GaSeTeTl, sheet, two layers, turned 180°, Te over Ga
functional: PBE+D3(BJ)
remark: doubtful
vacuum work function: 4.52 eV

O$_{3}$PV, sheet
functional: r2SCAN+rVV10
remark: doubtful: a missing or small moment may come from starting with too little spin, or none
EA: 4.97 eV

AsGeMgP [I2$_{1}$2$_{1}$2$_{1}$, no. 24], 1 + 1 superlattice
functional: GGA-PBE
electron band mass: 0.09 mₑ

AsGePPb [Cm, no. 8]
functional: GGA-PBE
remark: doubtful: it includes the strain energy of another functional's geometry
heat of formation: 0.13 eV atom⁻¹

full-Heusler Co$_{2}$SnV
functional: LDA (VWN)
magnetic moment per atom: 0.64 μ_B/atom
experiment: saturation moment per atom = 0.302 μB (L2_1 Heusler)

AlAsGaP [R3m, no. 160]
functional: GLLB-SC
electron band mass: 0.14 mₑ

CuGaSSe [P$\bar{4}$, no. 81], 2 + 2 superlattice
functional: GGA-PBE
heat of formation: -0.53 eV atom⁻¹

CeYCu2Zn2P4 [Pm], 1 + 1 superlattice
functional: PET-OMat-S (machine-learned potential)
G$_{Hill}$: 39.59 GPa
modulus of elasticity (Hill average): 102.7 GPa
Poisson's ratio ν$_{H}$ in the Hill approximation: 0.297
v$_{L}$ (polycrystal): 4.963 km s⁻¹
speed of sound (shear waves, polycrystal): 2.667 km s⁻¹
Debye temperature (elastic): 336.9 K

ZB gallium monoarsenide
functional: r²SCAN
V/N: 22.7 A^3/atom
experiment: volume = 22.59 Å³/atom (diffraction)

hafnium(IV) selenide (HfSe$_{2}$), sheet, two layers, parallel, Se over a deeper Se
functional: LDA
EA: 5.32 eV

GeIrNi$_{2}$PtSi$_{3}$ [Pm, no. 6], 1 + 1 superlattice
functional: r²SCAN
calculated VBM–CBM gap: 0.00 eV

tungsten(IV) sulfide (WS$_{2}$), sheet, two layers, parallel, S over W
functional: LDA
calculated VBM–CBM gap: 1.35 eV